Computed values

Within optB86b-vdW, NbBr2Cl3 [P63/mmc, #194] is found to have a V/N of 33 Å^3/atom. Within HSE, RuAt2 [Fd-3m, #227] is found to have a computed electronic band gap of 1.9 eV. Within r²SCAN, IrPdPt7Pb [I4/mmm] is found to have a total magnetic moment per atom of 0.0 μ_B/atom. AuMo2S4Br [Pmm2, #25] was studied in r²SCAN, where its ε_∞ equals 9.17. Within GGA-PBE, ordered Hf0.5Ti0.5O2 [I41/a, #88] is found to have a calculated density of 7.38 g/cm³, a ΔE vs. competing phases of 33 meV per atom and a cohesive energy per atom of 7.26 eV atom⁻¹. Measurements on Hf0.5Ti0.5O2 (Pbcn) find a density of 7.21 g/cm³. Within r2SCAN+rVV10, Cs2Tl3Mg2F9 [I4/mmm, #139] is found to have a calculated density of 6.49 g/cm³, a ΔE vs. competing phases of 32 meV per atom and a cohesive energy per atom of 4.17 eV atom⁻¹. Within r2SCAN+U, CaCo3O4 [Pnma, #62] is found to have a calculated density of 4.48 g/cm³. Within r²SCAN, Rb2MnF5 [P4/mmm] is found to have a largest atomic magnetic moment of 3.23 Bohr magnetons, a magnetization of 0.00 T and an energy change from FM to the most stable non-FM ordering of -58 meV per magnetic atom. Measurements on it find an ordered moment of 3.3 μB (for Mn, neutron powder diffraction). 2H-silver iron oxide was studied in G₀W₀@HSE06, where its G0W0/HSE06 lowest spin-allowed direct bandgap equals 3.04 eV, its CBM exchange splitting (G0W0, HSE06 starting point) equals 0.00 eV, its HSE06+G0W0 band gap equals 2.96 eV and its VBM exchange splitting ΔE_ex (G₀W₀/HSE06) equals 0.00 eV. Experiment gives AgFeO2 (3-layer polytype, R-3m) an optical gap of 1.82 eV (powder, diffuse reflectance). Within r²SCAN, Cd3SiO5 (cadmium oxyorthosilicate) [P4/nmm, #129] is found to have a V/N of 13 Å^3/atom. Within r2SCAN+rVV10, EuCN2 (europium(II) carbodiimide) [R-3m, #166] is found to have a computed electronic band gap of 0.0 eV. POBr3 (phosphoryl tribromide) [Pnma, #62] was studied in HSE06+D3, where its total magnetic moment per atom equals 0.0 μ_B/atom.